Simulation summary

cubic AuPd4Sc in F-43m
functional: HSE06
volume: 16.6 Å³ per atom

LaYTa2O8 in C2
functional: HSE06
volume: 13.0 Å³ per atom

Rh5Ni in P4/mmm, -2% uniaxial strain along [001]
functional: r2SCAN
volume: 13.1 Å³ per atom

tetragonal CdPb6Te7 in I4/mmm
functional: PET-OMAD-S (machine-learned potential)
volume: 32.6 Å³ per atom

monoclinic Zn2Mg2Se3Te in Cm
functional: PBEsol
volume: 25.7 Å³ per atom

hexagonal SnInTi6 in P-6m2
functional: LDA
volume: 16.8 Å³ per atom

monoclinic Ga2InBAs4 in Cm
functional: PBEsol
volume: 21.4 Å³ per atom

scheelite scandium vanadate
functional: PBEsol+U
volume: 10.4 Å³ per atom
experimental value: ScVO4 (I41/amd): volume = 11.72 Å³/atom (diffraction)

hexagonal AlTa3B8 in P6/mmm
functional: LDA
volume: 8.7 Å³ per atom

triclinic ordered GaSe0.75S1.25 in P1, +2.4% biaxial strain in the (001) plane
functional: r2SCAN
volume: 24.6 Å³ per atom

Y3Ag2In in P4/mmm
functional: SevenNet-0 (machine-learned potential)
volume: 25.2 Å³ per atom

tetragonal GaZrSc2C in P4/mmm
functional: HSE03
volume: 17.8 Å³ per atom